CoNiAl2 [Fm-3m] was studied in EAM (force field), where its longitudinal speed of sound in a polycrystal equals 5.316 km/s, its transverse speed of sound in a polycrystal equals 2.235 km/s and its elastic Debye temperature equals 318.5 K.
MgZrCoIn [F-43m] (on the lattice of MgZrIrIn) was studied in SevenNet-0 (machine-learned potential), where its longitudinal speed of sound in a polycrystal equals 4.071 km/s, its transverse speed of sound in a polycrystal equals 1.408 km/s and its elastic Debye temperature equals 179.9 K.
Within DFT (PBEsol), FePt3 [R-3m] (on the lattice of MoPt3) is found to have a longitudinal speed of sound in a polycrystal of 4.057 km/s, a transverse speed of sound in a polycrystal of 1.997 km/s and an elastic Debye temperature of 270.6 K.
Ti7Ni [Im-3m] was studied in MEAM (force field), where its longitudinal speed of sound in a polycrystal equals 5.353 km/s, its transverse speed of sound in a polycrystal equals 2.083 km/s and its elastic Debye temperature equals 275.8 K.
Within HSE06 hybrid DFT, A15 Mo<sub>3</sub>Ge is found to have a longitudinal speed of sound in a polycrystal of 6.699 km/s, a transverse speed of sound in a polycrystal of 3.715 km/s and an elastic Debye temperature of 501.8 K. In the lab, it shows a Debye temperature of 510 K (polycrystal, calorimetric, low-temperature specific heat).
Within PET-OMat-S (machine-learned potential), MnZnSc<sub>4</sub>Se<sub>8</sub> [No. 216] is found to have a longitudinal speed of sound in a polycrystal of 4.482 km/s, a transverse speed of sound in a polycrystal of 2.250 km/s and an elastic Debye temperature of 258.6 K.
Pb7SnSe8 [Fm-3m] was studied in SOGGA, where its longitudinal speed of sound in a polycrystal equals 3.400 km/s, its transverse speed of sound in a polycrystal equals 1.907 km/s and its elastic Debye temperature equals 208.7 K.
cubic perovskite CaNbO<sub>3</sub> was studied in PET-OMat-S (machine-learned potential), where its longitudinal speed of sound in a polycrystal equals 7.463 km/s, its transverse speed of sound in a polycrystal equals 3.541 km/s and its elastic Debye temperature equals 500.7 K.